DFT results

crystal; symmetry; case; theory; result; experiment
La2Ir3Si5; Ibam; Mössbauer signal from 193Ir nuclei; r2SCAN; site-averaged isomer shift δIS (rel. to Ir metal) 0.46 mm/s; -
Rb2TlSb2; C2/m; -; r2SCAN+rVV10; ρλ figure of merit along the worst transport axis 90.6 ×10⁻¹⁶ Ω m²; -
NbPdPt6; Fmmm; -; r2SCAN; average volume per atom 15.4 Å^3/atom; -
Cs6SrI8; R-3; -; r2SCAN+rVV10; theoretical SOC-corrected minimum direct gap 3.98 eV; -
Ba2Pd6SbAs; R-3m; -; r2SCAN; "CIE L* 75; a* coordinate in CIELAB color space -2; CIE b* 3; CIELAB chroma C* 4"; -
L21 UAu2In; -; -; r2SCAN; U spin moment magnitude (with SOC) 2.29 μ_B; -
Ca2SiS4; P2_1; -; r2SCAN; "B/G ratio 1.72; longitudinal sound velocity vL 5.53 km s⁻¹; shear-wave speed cs 3.17 km s⁻¹; average sound velocity 3.52 km s⁻¹; characteristic Debye temperature Θ 372 K; glass limit of κ_lat 0.83 W m⁻¹ K⁻¹"; -
Ba2GaBi5; I4mm; -; r2SCAN+rVV10; N(EF) with SOC 0.47 per eV per atom; -
Ba2(H2PO3)2(C2O4); C2/c; -; r2SCAN+rVV10; average volume per atom 12.2 Å^3/atom; volume = 12.33 Å³/atom (120 K, diffraction)
CoInTaSe3; P2_1/m; -; HSE06; theoretical Eg^dir 0.79 eV; -
Fe3Te4; R-3; -; r2SCAN; "G-modulus 8.9 GPa; E-modulus 24.7 GPa; Poisson coefficient 0.38; ρ 6.89 g/cm^3; hydrostatic bulk modulus 34.7 GPa; universal anisotropic index 6.6"; -
Ta2Co3Ni2; C2/m; -; r2SCAN; "Drude plasma energy ħΩ_p 3.38 eV; square root of the mean-square Fermi velocity 2.97 ×10⁵ m/s; bulk resistivity × electron mean free path 14.6 ×10⁻¹⁶ Ω m²; min. plasma freq. 2.72 eV; Drude plasma energy (maximum over directions) 4.07 eV; ρ × λ (best axis) 10.7 ×10⁻¹⁶ Ω m²"; -